DFT results

Formula & Symmetry & Method & Result & measured \\
\hline
LiSrSb & P63/mmc & SevenNet-l3i5+D3(BJ) (machine-learned potential) & Hill-averaged shear modulus G$_{H}$ 21.93 GPa; aggregate Young's modulus Y (VRH) 55.18 GPa; single-crystal elastic constant C11 77.53 GPa; single-crystal elastic constant C12 24.91 GPa; single-crystal elastic constant C13 27.54 GPa; single-crystal elastic constant C33 41.58 GPa & - \\
rhombohedral Ga$_{8}$PAs$_{3}$Sb$_{4}$ & R3m & DFT (PBEsol) & Hill-averaged shear modulus G$_{H}$ 35.98 GPa; aggregate Young's modulus Y (VRH) 89.86 GPa; single-crystal elastic constant C11 112.8 GPa; single-crystal elastic constant C12 34.90 GPa; single-crystal elastic constant C13 29.77 GPa; single-crystal elastic constant C33 122.3 GPa & - \\
NiSi & Pmmn & PET-OMAD-S (machine-learned potential) & Hill-averaged shear modulus G$_{H}$ 68.22 GPa; aggregate Young's modulus Y (VRH) 181.7 GPa; isotropic Poisson ratio (VRH) 0.332; polycrystalline longitudinal elastic wave velocity v$_{l}$ 6.520 km s⁻¹; speed of sound (shear waves, polycrystal) 3.272 km s⁻¹; Debye temperature from elastic wave velocities 486.8 K & NiSi (Pnma): Young's modulus 132 GPa (average for polycrystalline thin film), Debye temperature 497 K (single crystal, calorimetric, T^3 term of the low-temperature specific heat) \\
triclinic Li$_{4}$Si$_{2}$SeS$_{5}$ & P1 & SevenNet-l3i5 (machine-learned potential) & Hill-averaged shear modulus G$_{H}$ 14.09 GPa; aggregate Young's modulus Y (VRH) 36.17 GPa; highest Γ-point phonon frequency of the simulation cell 559.4 cm-1; alloy formation enthalpy from the Cc parent compounds Li$_{2}$SiSe$_{3}$ and Li$_{2}$SiS$_{3}$ -2.184 meV per atom; isotropic Poisson ratio (VRH) 0.284; polycrystalline longitudinal elastic wave velocity v$_{l}$ 4.646 km s⁻¹ & - \\
BaScCuTe3 & Cmcm & PET-OMAD-S (machine-learned potential) & Hill-averaged shear modulus G$_{H}$ 23.35 GPa; aggregate Young's modulus Y (VRH) 58.87 GPa; isotropic Poisson ratio (VRH) 0.261; polycrystalline longitudinal elastic wave velocity v$_{l}$ 3.416 km s⁻¹; speed of sound (shear waves, polycrystal) 1.944 km s⁻¹; Debye temperature from elastic wave velocities 211.4 K & - \\
rhombohedral CdY$_{2}$SiO$_{6}$ & R$\bar{3}$ & SevenNet-l3i5 (machine-learned potential) & Hill-averaged shear modulus G$_{H}$ 48.00 GPa; aggregate Young's modulus Y (VRH) 128.1 GPa; single-crystal elastic constant C11 254.3 GPa; single-crystal elastic constant C12 128.6 GPa; single-crystal elastic constant C13 54.70 GPa; single-crystal elastic constant C33 202.4 GPa & - \\
trigonal PdAuCuSn$_{2}$ & P3m1 & PET-MAD-S 1.6 (machine-learned potential) & Hill-averaged shear modulus G$_{H}$ 18.92 GPa; aggregate Young's modulus Y (VRH) 53.21 GPa; single-crystal elastic constant C11 122.6 GPa; single-crystal elastic constant C12 89.33 GPa; single-crystal elastic constant C13 63.78 GPa; single-crystal elastic constant C33 173.8 GPa & - \\
rhombohedral Ti$_{3}$VO$_{6}$ & R3 & PET-OMat-S (machine-learned potential) & Hill-averaged shear modulus G$_{H}$ 68.42 GPa; aggregate Young's modulus Y (VRH) 182.9 GPa; highest Γ-point phonon frequency of the simulation cell 523.9 cm-1; alloy formation enthalpy from the R$\bar{3}$c parent compounds V$_{2}$O$_{3}$ and Ti$_{2}$O$_{3}$ -40.14 meV per atom; isotropic Poisson ratio (VRH) 0.337; polycrystalline longitudinal elastic wave velocity v$_{l}$ 7.857 km s⁻¹ & - \\